Simulation summary

When AlAs (zinc blende, F-43m) is measured, the smallest direct gap is 2.9 eV (photoresponse of surface barrier contact). wurtzite AlAs (P6_3mc) was studied in r2SCAN+D4, where its calculated minimum direct energy gap equals 2.325 eV.

Pd3Rb2Se4 (Fddd) ([010] axis strained uniaxially by -0.5%) was studied in r2SCAN meta-GGA, where its calculated minimum direct energy gap equals 1.198 eV.

Within DFT (PBE), ordered Ba0.5Sr0.5HfO3 (P4/mmm) (+0.75% isotropic strain within the (001) plane) is found to have a calculated minimum direct energy gap of 4.014 eV.

Within GW (G₀W₀@PBE), Sn2Ge2SeTe3 (Pm) (-0.75% uniaxial strain along [100]) is found to have a calculated minimum direct energy gap of 0.575 eV.

Ge2SbScTe5 (P3m1) was studied in DFT-LDA, where its calculated minimum direct energy gap equals 0.502 eV.

Within HSE06 hybrid DFT, ScNiP (F-43m) is found to have a calculated minimum direct energy gap of 1.667 eV.

In the lab, MgO3Zn2 (alloy, P63mc) shows a band gap of 3.99 eV (film, optical transmission). MgO3Zn2 (P3m1) was studied in r2SCAN meta-GGA, where its calculated minimum direct energy gap equals 1.787 eV.

As measured, O2Si (P42/mnm) has an optical gap of 8.75 eV (single crystal, 290 K, optical absorption threshold). Within DFT (PBEsol), beta-quartz O2Si is found to have a calculated minimum direct energy gap of 5.803 eV.

Within DFT (PBEsol), BaPbHf2O6 (P4/mmm) (+1.5% biaxial strain in the (110) plane) is found to have a calculated minimum direct energy gap of 3.450 eV.

Within r2SCAN meta-GGA, Ca2Sb (I4/mmm) (remark: doubtful: the gap is so narrow that the bands may be crossed or inverted) is found to have a calculated minimum direct energy gap of 0.148 eV.

Within HSE06@PBE, O5SnW (I4mm) is found to have a calculated minimum direct energy gap of 3.985 eV.

In the lab, unstrained BaO3Ti (Pm-3m) shows a band gap of 3.41 eV (thermal gap from high-temperature equilibrium conductivity (above 600 C), conductivity minimum vs PO2). cubic BaO3Ti (Pm-3m) (-1% isotropic strain within the (111) plane) was studied in GW (G₀W₀@PBEsol), where its calculated minimum direct energy gap equals 3.231 eV.

Within DFT (PBE), Sr2HfZrO6 (I4/m) (+0.8% biaxial strain in the (001) plane) is found to have a calculated minimum direct energy gap of 4.022 eV.

Within HSE06 hybrid DFT, ordered PbS0.6Se0.4 (R-3m) (+4.5% isotropic strain within the (0001) plane) is found to have a calculated minimum direct energy gap of 0.788 eV.

Within DFT (PBE), F4KSc (I-4m2) is found to have a calculated minimum direct energy gap of 6.126 eV.

Within GW (G₀W₀@PBE), CdMg2N2 (P-3m1) is found to have a calculated minimum direct energy gap of 1.143 eV.

ordered Hf0.75Zr0.25O2 (P-42m) was studied in r2SCAN meta-GGA, where its calculated minimum direct energy gap equals 5.059 eV.

Within TPSS, KLiTa2O6 (Cmmm) is found to have a calculated minimum direct energy gap of 2.482 eV.

When unstrained LiBO2 (P21/c) is measured, the optical gap is 7.56 eV (vacuum-UV transmission cutoff). LiBO2 (P21/c) (-1.5% biaxial strain in the (001) plane, other dimensions held) was studied in DFT (PBEsol), where its calculated minimum direct energy gap equals 5.582 eV.

beta-NaS (P6_3/mmc) (under biaxial strain of +3% in the (11-20) plane, other dimensions fixed) was studied in GW (G₀W₀@PBEsol), where its calculated minimum direct energy gap equals 2.750 eV.

NaTa3O8 (Pmmn) (+2.4% uniaxial strain along [010]) was studied in HSE06@PBE, where its calculated minimum direct energy gap equals 5.083 eV.

Experimentally, Mg0.5Zn0.5O (alloy, P63mc) has a band gap of 4.5 eV (film). Within GW (G₀W₀@PBE), ordered Mg0.5Zn0.5O (P3m1) (under biaxial strain of +1% in the (0001) plane, other dimensions fixed) is found to have a calculated minimum direct energy gap of 3.017 eV.

cubic CaO3Zr (Pm-3m) was studied in r2SCAN meta-GGA, where its calculated minimum direct energy gap equals 4.228 eV.

Within HSE06@PBE, ordered Na0.5Li0.5BBr4 (Amm2) is found to have a calculated minimum direct energy gap of 5.894 eV.